## InSc$_2$AlN$_4$ (P2/m)
PET-OMAD-S (machine-learned potential) results
B$_0$: 207 GPa

## Sn5Ge3Si4 (P3m1)
GFN1-xTB (tight binding) results
B$_0$: 61 GPa

## In$_2$AlSb$_3$ (P3m1)
MACE-MPA-0 (machine-learned potential) results
B$_0$: 43 GPa

## Be2Zn2S3Se (P3m1)
SevenNet-0 (machine-learned potential) results
B$_0$: 70 GPa

## Hf3W3CN5 (P3m1)
PET-OMat-S (machine-learned potential) results
B$_0$: 293 GPa

## Cu2O (Pn-3m)
DFT (PBEsol) results
remark: doubtful
B$_0$: 143 GPa
measured: bulk modulus 105.7 GPa (Cu2O type, 293 K, adiabatic, Hill average from single-crystal elastic constants, ultrasonic pulse)

## GaY$_2$N$_3$ (P3m1)
DFT (PBE) results
B$_0$: 115 GPa

## Pt
DFT (PBEsol) results
B$_0$: 291 GPa
measured: bulk modulus 277 GPa (equation of state from compression to 100 GPa)

## Sc$_6$InN$_7$ (C2/m)
MACE-MPA-0 (machine-learned potential) results
B$_0$: 186 GPa

## Sn$_2$GeSiO$_8$ (I$\bar{4}$)
DFT (PBEsol) results
B$_0$: 199 GPa

## TiMo3 (R-3m)
MACE-MPA-0 (machine-learned potential) results
B$_0$: 249 GPa

## SrZnO$_2$ (P4/mmm)
DFT (PBE) results
B$_0$: 106 GPa

## AuAg$_2$Sb (P3m1)
PET-OMat-S (machine-learned potential) results
B$_0$: 80 GPa

## InGaSb2 (Pmc21)
DFT (PBE) results
B$_0$: 40 GPa

## CdZn$_6$Se$_3$Te$_4$ (R3m)
PET-MAD-S 1.6 (machine-learned potential) results
B$_0$: 50 GPa

## HgTe (F-43m)
DFT (PBEsol) results
B$_0$: 42 GPa
measured: bulk modulus 45.5 GPa